ordered Sc0.8In0.2N (Immm) (biaxially strained by +0.8% in the (010) plane) was studied in PBE, where its cell parameter a equals 3.248 angstrom, its unit cell dimension b equals 4.522 angstrom, its lattice constant c equals 16.17 angstrom, its crystallographic density Dx equals 5.099 g/cm³, its mean nearest-neighbour distance equals 2.248 angstrom and its shortest Sc–neighbor distance in the first coordination shell equals 2.227 angstrom.
ordered Cd0.25Zn0.75S0.5Te0.5 (Cmm2) was studied in r2SCAN, where its cell parameter a equals 8.280 angstrom, its unit cell dimension b equals 8.372 angstrom, its lattice constant c equals 5.834 angstrom, its crystallographic density Dx equals 5.157 g/cm³ and its mean nearest-neighbour distance equals 2.470 angstrom.
Within LDA, Hf2AlTiC4 (Pmmm) is found to have a cell parameter a of 3.155 angstrom, a unit cell dimension b of 4.397 angstrom, a lattice constant c of 6.337 angstrom, a crystallographic density Dx of 9.063 g/cm³, a mean nearest-neighbour distance of 2.197 angstrom and a shortest Hf–neighbor distance in the first coordination shell of 2.200 angstrom.
Within r2SCAN, ZrSi4GeN8 (I-4) (biaxially strained by -1.6% in the (001) plane) is found to have a cell parameter a of 6.644 angstrom, a lattice constant c of 6.772 angstrom, a crystallographic density Dx of 4.314 g/cm³, a mean nearest-neighbour distance of 1.760 angstrom, a shortest Ge–neighbor distance in the first coordination shell of 1.892 angstrom and a longest Ge–X distance (X = first-shell neighbor) of 1.892 angstrom.
Within PBE, ZrTaCoSi2 (I-4m2) (biaxially strained by -3% in the (001) plane) is found to have a cell parameter a of 3.697 angstrom, a lattice constant c of 11.33 angstrom, a crystallographic density Dx of 8.305 g/cm³, a mean nearest-neighbour distance of 2.500 angstrom, a shortest Co–neighbor distance in the first coordination shell of 2.490 angstrom and a longest Co–X distance (X = first-shell neighbor) of 2.614 angstrom.
Within PBEsol, fergusonite lanthanum niobate (biaxially strained by +0.5% in the (010) plane) is found to have a cell parameter a of 7.284 angstrom, a unit cell dimension b of 11.38 angstrom, a lattice constant c of 5.184 angstrom, a crystallographic density Dx of 5.989 g/cm³, a mean nearest-neighbour distance of 1.977 angstrom and a shortest Nb–neighbor distance in the first coordination shell of 1.856 angstrom. Measurements on LaNbO4 (C2/c) find a = 7.358, b = 11.538, c = 5.213 Å (single crystal, single-crystal X-ray diffraction, on the paper's own axes). Measurements on unstrained LaNbO4 (monoclinic, C2/c) find a density of 5.906 g/cm³ (powder, X-ray density, XRD unit cell).
Within PBE, ErCr3B3C (Cmcm) is found to have a cell parameter a of 2.967 angstrom, a unit cell dimension b of 11.41 angstrom and a lattice constant c of 9.458 angstrom.
Within LDA, In2AlAs2Sb (Imm2) (-2% strain applied along the [001] axis) is found to have a cell parameter a of 4.303 angstrom, a unit cell dimension b of 4.329 angstrom, a lattice constant c of 17.76 angstrom, a crystallographic density Dx of 5.301 g/cm³, a mean nearest-neighbour distance of 2.575 angstrom and a shortest As–neighbor distance in the first coordination shell of 2.496 angstrom.
LaCo3Si (P4/nmm) was studied in PBE, where its cell parameter a equals 5.719 angstrom and its lattice constant c equals 4.840 angstrom.
ReAg2Cl6 (R-3) (biaxially strained by -2.4% in the (0001) plane) was studied in rev-vdW-DF2, where its cell parameter a equals 6.353 angstrom, its lattice constant c equals 17.16 angstrom, its crystallographic density Dx equals 5.106 g/cm³, its mean nearest-neighbour distance equals 2.405 angstrom, its shortest Re–neighbor distance in the first coordination shell equals 2.366 angstrom and its longest Re–X distance (X = first-shell neighbor) equals 2.366 angstrom. When unstrained ReAg2Cl6 (R-3) is measured, a = 6.573, c = 16.731 Å (293 K, diffraction).
ordered Hf0.5Zr0.5N (P-6m2) was studied in PBE, where its cell parameter a equals 3.174 angstrom, its lattice constant c equals 5.471 angstrom, its crystallographic density Dx equals 10.36 g/cm³ and its mean nearest-neighbour distance equals 2.281 angstrom.
ordered Zr0.5Ti2.5N2O3 (Cm) (biaxially strained by -1% in the (001) plane) was studied in PBE, where its cell parameter a equals 9.923 angstrom, its unit cell dimension b equals 3.848 angstrom, its lattice constant c equals 10.05 angstrom, its crystallographic density Dx equals 4.178 g/cm³, its mean nearest-neighbour distance equals 1.971 angstrom and its shortest Zr–neighbor distance in the first coordination shell equals 1.994 angstrom.